KV₂O₄(IO₃)₃ [#46], r2SCAN-optimized structure / hybrid DFT (HSE06) / theoretical band gap 2.82 eV
BaLa2ZnO5 [I4/mcm] / r2SCANh / theoretical band gap 4.45 eV; vs measured: optical gap 4.7 eV (roughly, from a Tauc plot for an indirect gap, at an unstated temperature, by diffuse reflectance, on a powder)
β-Ag2Te [P21/c] / r2SCAN+D3 / theoretical band gap 0.00 eV; vs measured: band gap 0.03 eV (p-type sample, from transport analysis assuming acoustic phonon scattering (r = 0))
chalcostibite copper antimony disulfide, structure relaxed with r2SCAN+rVV10 / HISS / theoretical band gap 1.94 eV; vs measured: band gap 1.5 eV
cubic BZO, r2SCAN-optimized structure / r2SCANh / theoretical band gap 4.56 eV; vs measured: band gap 5.3 eV (cubic perovskite)
brannerite-type magnesium metavanadate / PBE0 (remark: it relaxed far from the starting structure) / theoretical band gap 5.04 eV
cubic CsSnCl3 [Pm-3m] / RPBE / theoretical band gap 1.39 eV; vs measured: band gap 2.83 eV (cubic perovskite, powder, 300 K, UV-visible diffuse reflectance)
orthorhombic LuFeO₃ [#62] / hybrid DFT (HSE06) / theoretical band gap 3.70 eV; vs measured: optical gap 2.06 eV (orthorhombic perovskite, powder, direct-transition Tauc fit, UV-vis absorbance)
B1 barium telluride / HSEsol / theoretical band gap 2.18 eV
Ru2TiGe [Fm-3m] / HSEsol / theoretical band gap 0.59 eV
cobalt triphosphide [#204] / OFR2 / theoretical band gap 0.00 eV; vs measured: band gap 0.43 eV (skutterudite, 298 K)
t-tellurium / PBE0 / theoretical band gap 1.73 eV; vs measured: band gap 0.32 eV (trigonal, quoted from earlier literature)